Calculated properties

* Y<sub>2</sub>Sc<sub>3</sub>InP<sub>6</sub> (Cm): PET-OMat-S (machine-learned potential) volume 21 Å³ per atom
* AlNi<sub>2</sub>Cu<sub>2</sub> (R-3m): PBEsol density 7.860 g/cm³, mean distance to the nearest neighbour 2.462 Å, lattice constant a 2.590 Å, lattice constant c 29.62 Å, mean distance from the Al site to its 12 nearest neighbours 2.513 Å
* Pt<sub>3</sub>PdSi<sub>4</sub> (Pm): PBE volume 15 Å³ per atom
* spinel Sn3N4 (Fd-3m): PBEsol formation energy 0.0 eV per atom
* BSb (P-6m2): LDA lowest optical phonon at the zone centre (negative if imaginary) -176.8 cm⁻¹
* rhombohedral Sb (R-3m), +2.25% biaxial strain in the (0001) plane, other dimensions held: PET-MAD-S 1.6 (machine-learned potential) (remark: without LO-TO splitting) highest zone-center phonon 156 cm⁻¹; vs measured: unstrained Sb (rhombohedral beta-antimony, R-3m): highest zone-centre phonon = 150.1 cm⁻¹ (Raman microscopy)
* Na2FBr (Pmmn): PBE volume 20 Å³ per atom
* Sr2PtTeO6 (I4/m), +1.5% biaxial strain in the (100) plane: SevenNet-l3i5 (machine-learned potential) energy relative to the unstrained cell 3.556 meV/atom, mean in-plane stress, positive in tension 2.676 GPa
* Pb<sub>2</sub>Si<sub>4</sub>CGe<sub>5</sub> (P3m1), keeping the Sn<sub>2</sub>Si<sub>4</sub>CGe<sub>5</sub> lattice: revPBE density of states within about 0.4 eV of the Fermi level 0.200 states/eV per atom
* 1T-TiSe2 (P-3m1): rVV10 calculated band gap 0.0 eV; vs measured: band gap = 0.08 eV (1T, normal state (1x1x1), 300 K, ARPES)
* tetragonal Pt<sub>2</sub>Si, under an applied pressure of 10 GPa: PBEsol resistivity times mean free path, ρλ (in the basal plane) 17.24 10⁻¹⁶ Ω m², resistivity times mean free path, ρλ (along c) 6.151 10⁻¹⁶ Ω m²
* K<sub>2</sub>HI (P4/mmm), under an applied pressure of 1 GPa: PBE calculated smallest direct gap 3.001 eV
* MnCoNi<sub>2</sub> (Pmmm): PBEsol volume 11 Å³ per atom
* Ta<sub>2</sub>O<sub>5</sub> (Cmmm), optimized from a Cmmm geometry: PBE (remark: without LO-TO splitting) highest zone-center phonon 827 cm⁻¹
* TaO<sub>2</sub> (P4<sub>2</sub>/mnm), keeping the HfO<sub>2</sub> lattice: PBEsol density of states within about 0.2 eV of the Fermi level 0.680 states/eV per atom
* TiSiO<sub>4</sub> (C2), biaxially strained by +1% in the (001) plane: HSE06+D3(BJ)-ATM calculated smallest direct gap 5.607 eV